monoclinic ordered MnSi0.5Ge0.5 (P21), +0.8% biaxial strain in the (001) plane
functional: DFT-HSE06
density of states within about 0.2 eV of the Fermi level: 0.303 states/eV per atom
spin polarisation near the Fermi level: -15.94 %
largest spin moment on one atom: 2.853 μB

hexagonal Co1 Si2 (P6/mmm)
functional: revTPSS
remark: doubtful: it includes the strain energy of another functional's geometry
formation energy: 0.19 eV per atom
lab value: Co1 Si2 (Fm-3m): formation enthalpy = -102.8 kJ/mol

tetragonal Mg1 Pt9 Zr2 (P4/mmm)
functional: HISS
density of states within about 0.4 eV of the Fermi level: 0.396 states/eV per atom

monoclinic C6H18Cl2N2Pd (C2/m)
functional: rVV10
volume: 9.4 Å³ per atom
lab value: volume = 9.79 Å³/atom (diffraction)

monoclinic P2 Pd1 Rh1 Zr4 (Pm)
functional: PET-OMat-S (machine-learned potential)
remark: without LO-TO splitting
highest zone-center phonon: 316 cm⁻¹

orthorhombic Cl1 Sc1 Te1 (Pmmn)
functional: rev-vdW-DF2
volume: 28.4 Å³ per atom

orthorhombic Ga1 Nb1 O4 (Cmmm)
functional: DD-RSH-CAM
calculated smallest direct gap: 4.202 eV

CrB-type NbB (Cmcm), +2% biaxial strain in the (010) plane
functional: DFT-r2SCAN
density of states within about 0.2 eV of the Fermi level: 0.226 states/eV per atom
mean Fermi velocity: 5.805 10⁵ m/s
energy relative to the unstrained cell: 17.09 meV/atom
mean in-plane stress, positive in tension: 11.74 GPa

orthorhombic Co1 Cu3 Ni1 (Imm2)
functional: DFT-PBEsol
density of states within about 0.2 eV of the Fermi level: 0.759 states/eV per atom
spin polarisation near the Fermi level: -54.49 %
largest spin moment on one atom: 1.607 μB

rhombohedral F6 K1 P1 (R-3)
functional: evGW0@r²SCAN
calculated smallest direct gap: 13.13 eV

Hg2CuTi-type Mn2CoGe, +3.6% uniaxial strain along [110], other dimensions held
functional: DFT-r2SCAN
magnetic moment: 1.93 μB per atom
lab value: unstrained Mn2CoGe (F-43m): saturation moment per atom = 0.7475 μB (polycrystal, 5 K, SQUID)

trigonal C4 Si1 Ta2 V1 (P3m1)
functional: r²SCAN+rVV10
density of states within about 0.2 eV of the Fermi level: 0.288 states/eV per atom